Calculated properties

B2 IrAl (Pm-3m) by r2SCAN -> mean magnitude of the group velocity on the Fermi surface 5.045 10⁵ m/s, intraband plasma frequency ωp (isotropic average) 4.349 eV, ρ0λ averaged over transport directions 24.10 10⁻¹⁶ Ω m²
Fe2SiO4 (Pnma) by PBE+U -> V/N 11.4 Å³/atom; vs expt.: volume = 10.96 Å³/atom (296 K, diffraction)
ordered Cd0.25Mg0.75S0.625Se0.375 (P3m1), +3% biaxial strain in the (0001) plane, other dimensions held by PBEsol -> CBM effective mass 0.20 m_e
ScGaAl4N6 (Cm) by rev-vdW-DF2 -> V/N 11.3 Å³/atom
Al2AsSb (P-4m2), -2% biaxial strain in the (001) plane by PBE (remark: without LO-TO splitting) -> highest-frequency Γ mode without LO–TO splitting 360 cm-1
Ni3Al2Sb2 (Cm) by PBE -> N(E) within ~0.2 eV of EF 0.420 states/eV per atom
CsLaCl4 (R-3m), at 1.5 GPa by SevenNet-0 (machine-learned potential) (remark: without LO-TO splitting) -> highest-frequency Γ mode without LO–TO splitting 229 cm-1
ordered Sn0.25Si0.75 (R3m), on the lattice of GeSi3 by PBE -> D(EF) 0.026 states/eV per atom
MnFeNi (Imm2), +2.4% biaxial strain in the (001) plane by MEAM (force field) -> strain energy per atom 10.37 meV per atom, direction-averaged in-plane stress σip (positive for tension) 5.798 GPa
ordered Cd0.5Zn0.5O (R-3m) by r2SCAN -> V/N 11.3 Å³/atom
Ta2SiGe (Pmm2) by PBEsol -> incompressibility 187 GPa
In3AlGa2P6 (P31m), -2% biaxial strain in the (0001) plane by optB86b-vdW -> directional harmonic mean hole mass ⟨1/mh*⟩⁻¹ 0.259 m_e
Cs6CoZnCl10 (I-42m), at 4.5 GPa by SCAN -> maximum local spin moment 2.434 μ_B
NaH (Fm-3m) by PBEsol -> ε(0) 9.6
WMo3S6Se2 (P-6m2), +0.75% uniaxial strain along [11-20] by PBE+D3(BJ) -> directional harmonic mean hole mass ⟨1/mh*⟩⁻¹ 0.762 m_e, strain energy per atom 0.590 meV per atom, uniaxial tensile stress (negative in compression) 1.562 GPa
BaPbHf2O6 (Amm2) by PBE -> V/N 14.8 Å³/atom
ordered LiTa0.5Nb0.5O3 (R3), -1.6% biaxial strain in the (0001) plane by LDA -> V/N 10.0 Å³/atom
Sr3Zr3In2N2 (P-4m2), -1.2% biaxial strain in the (001) plane by PBE -> N(E) within ~0.2 eV of EF 0.523 states/eV per atom
L10 FePt (P4/mmm), +1.5% biaxial strain in the (001) plane, other dimensions held by MEAM (force field) -> lowest optical phonon frequency at Γ (imaginary shown as negative) 164.8 cm-1
HfTa4C5 (C2/m), +3% shear strain between [010] and [001] by PBEsol -> N(E) within ~0.2 eV of EF 0.278 states/eV per atom, strain energy per atom 8.463 meV per atom, shear stress component 8.038 GPa
MoNbCN (P3m1) by PBE -> density 8.334 g/cc, average nearest-neighbor distance 2.196 angstrom, lattice parameter along the a axis 2.938 angstrom, cell length c 5.728 angstrom, average of the 6 shortest interatomic distances from the Mo site 2.179 angstrom
HfSn2S3Se3 (Cm) by LDA (remark: doubtful: it includes the strain energy of another functional's geometry) -> formation enthalpy -0.73 eV atom⁻¹
ordered Ge0.5Si2.5N4 (Pm), +1% biaxial strain in the (001) plane by MACE-MPA-0+D3(BJ) (machine-learned potential) -> V/N 10.9 Å³/atom
Ge2C3 (R3m), at 4 GPa by rVV10 -> lattice parameter along the a axis 2.894 angstrom, cell length c 46.17 angstrom, density 5.394 g/cc, average nearest-neighbor distance 1.795 angstrom, smallest first-neighbour distance of germanium 1.863 angstrom, maximum distance from Ge to its first-shell neighbors 2.533 angstrom